crystal & space group & system & theory & remark & result & lab value \\
\hline
monoclinic Ga$_{3}$Ca$_{2}$Ge & Cm & - & PET-OMAD-S (machine-learned potential) & - & bulk modulus K 52 GPa & - \\
trigonal Cu$_{2}$InLaO$_{4}$ & P$\bar{3}$m1 & - & HSE06 & - & computed E$_{gap}$ 1.63 eV & - \\
orthorhombic AlGa$_{2}$CuIr$_{2}$Ti$_{3}$ & Amm2 & - & r2SCAN+SOC & - & computed E$_{gap}$ 0.00 eV & - \\
tetragonal PtNb$_{4}$ & I4/m & - & PBEsol & - & density of electronic states g(E) within roughly 0.4 eV on either side of the Fermi level 0.863 states/eV per atom; G$_{VRH}$ 76.15 GPa; VRH Young's modulus 203.7 GPa; single-crystal elastic constant C11 315.7 GPa; single-crystal elastic constant C12 151.0 GPa; single-crystal elastic constant C13 162.1 GPa & - \\
hexagonal Al$_{2}$Er & P6/mmm & - & PBEsol & - & net spin moment 0.82 μB/atom & Al2Er (Fd-3m): saturation moment per atom 2.35 μB \\
orthorhombic Zn$_{2}$HgTeSe$_{2}$ & Imm2 & - & r²SCAN & - & highest phonon frequency at q = 0 for the cell used in the calculation 201.9 cm^-1 & - \\
orthorhombic RhCr & Pmma & - & r²SCAN & - & lowest optical-branch frequency at the BZ center (negative for an imaginary mode) -123.0 cm^-1 & - \\
rocksalt GeSe & Fm$\bar{3}$m & - & PBEsol0 & - & V/N 21.1 Å3/atom & GeSe (Pnma): volume 22.57 Å³/atom (diffraction) \\
NiAs-type BaO & P6$_{3}$/mmc & [1$\bar{1}$00] axis strained uniaxially by -2.4% & rigid-ion Morse (force field) & without LO-TO splitting & ω$_{max}$(Γ) 466 cm^-1 & unstrained BaO (Fm-3m): highest zone-centre phonon 146 cm⁻¹ (infrared TO mode) \\
rhombohedral LiNaCsAs & R3m & - & PET-OMAD-S+D3(BJ) (machine-learned potential) & without LO-TO splitting & ω$_{max}$(Γ) 337 cm^-1 & - \\
V5Mo2 & I4/mmm & on the lattice of Ta5Mo2 & PBEsol & without LO-TO splitting & ω$_{max}$(Γ) 200 cm^-1 & - \\
hexagonal ZnRbP & P$\bar{6}$m2 & - & PBEsol & - & effective mass of electrons 0.14 m_e & - \\
monoclinic MoHfGe$_{4}$ & C2/m & - & r2SCAN-L & - & density of electronic states g(E) within roughly 0.2 eV on either side of the Fermi level 0.311 states/eV per atom & - \\
tetragonal AlInTiY & P4mm & cell parameters taken from YScInAl & WC & - & density of electronic states g(E) within roughly 0.2 eV on either side of the Fermi level 0.825 states/eV per atom; mean Fermi velocity ⟨v$_{F}$⟩ 2.583 10⁵ m/s; degree of spin polarisation around E$_{F}$ 21.46 %; highest spin magnetic moment among all atomic sites 0.837 μB & - \\
Ni2PdS4 & Cmmm & - & PBEsol & - & S-wave velocity of the polycrystalline material 2.606 km s⁻¹; Debye characteristic temperature from elastic data 352.2 K & - \\
tetragonal AlCuPt$_{2}$ & P4/mmm & - & M06-SX & - & computed E$_{gap}$ 0.00 eV & - \\
tetragonal CdRbCl$_{2}$Br & P4/mmm & - & AM05 & - & highest phonon frequency at q = 0 for the cell used in the calculation 253.0 cm^-1 & - \\
Mg3Hg3Se4Te2 & P3m1 & - & PET-OMat-S (machine-learned potential) & - & G$_{VRH}$ 13.87 GPa; VRH Young's modulus 37.20 GPa; single-crystal elastic constant C11 63.34 GPa; single-crystal elastic constant C12 29.86 GPa; single-crystal elastic constant C13 25.47 GPa; single-crystal elastic constant C33 62.53 GPa & - \\
monoclinic NbTe$_{3}$Se$_{8}$ & C2/m & - & r2SCAN+D3(BJ) & - & theoretical density 5.748 g/cm^3; average nearest-neighbour interatomic distance 2.687 Å; lattice parameter a 11.88 Å; cell parameter along the b axis 7.952 Å; cell length c 6.773 Å; conventional unit-cell parameter β 90.52 degrees & - \\
hexagonal CuRbS & P6$_{3}$/mmc & - & HSE06 & without LO-TO splitting & ω$_{max}$(Γ) 224 cm^-1 & - \\
monoclinic AuPS$_{2}$ & Pm & - & PET-MAD-S 1.6+D3(BJ) (machine-learned potential) & without LO-TO splitting & ω$_{max}$(Γ) 559 cm^-1 & - \\
Fe9AlZn2 & P-3m1 & - & LDA & - & net spin moment 1.70 μB/atom & - \\
hexagonal Ti$_{5}$Sc & P$\bar{6}$2m & cell parameters taken from ScHf$_{5}$ & M06-SX & - & computed E$_{gap}$ 0.00 eV & - \\
orthorhombic Sc$_{2}$Se$_{2}$Te & Immm & cell parameters taken from Y$_{2}$Se$_{2}$Te & HSE06 & - & computed lowest direct bandgap 2.301 eV & - \\